First-principles data

With PBE+rVV10L, we obtain for B2 GaNi in No. 221 a mean atomic volume of 12.3 Å³ per atom. In the lab, it shows a volume of 12.09 Å³/atom (diffraction).
With PET-OMat-S (machine-learned potential), we obtain for YScN2 in No. 12 a mean atomic volume of 13.2 Å³ per atom.
With DFT (PBEsol), we obtain for Sn3HfO8 in No. 115 a mean atomic volume of 11.3 Å³ per atom.
With MACE-MPA-0 (machine-learned potential), we obtain for Sn2Si3Ge5 in No. 119 (-1.5% (100) biaxial strain) a mean atomic volume of 23.9 Å³ per atom.
With MACE-MPA-0 (machine-learned potential), we obtain for ScBAs2 in No. 8 a mean atomic volume of 17.5 Å³ per atom.
With CHGNet 0.3.0 (machine-learned potential), we obtain for MgCu6Zn in P4/mmm a mean atomic volume of 12.8 Å³ per atom.
With DFT (PBEsol), we obtain for Rb2MoHgF6 in Fm-3m a mean atomic volume of 22.1 Å³ per atom.
Calculations on normal spinel SnMg2O4 (under an applied pressure of 5 GPa) with DFT (PBEsol) yield a mean atomic volume of 10.9 Å³ per atom.
With DFT (PBEsol), we obtain for Na2Mn3NbO8 in R-3m (remark: not the ground state) a mean atomic volume of 11.7 Å³ per atom.
With DFT (PBEsol), we obtain for Ca2Nb2O7 in Fd-3m (+0.5% biaxial strain in the (110) plane) a mean atomic volume of 12.9 Å³ per atom. In experiments on unstrained Ca2Nb2O7 (Fd-3m), the volume is 12.56 Å³/atom (diffraction).
With CHGNet 0.3.0 (machine-learned potential), we obtain for Hg2AsF in No. 160 (under an applied pressure of 3 GPa) a mean atomic volume of 19.4 Å³ per atom.
With PET-OMat-S (machine-learned potential), we obtain for BaCaRe2H18 in P-3m1 (+3.6% uniaxial strain along [0001]) a mean atomic volume of 9.7 Å³ per atom.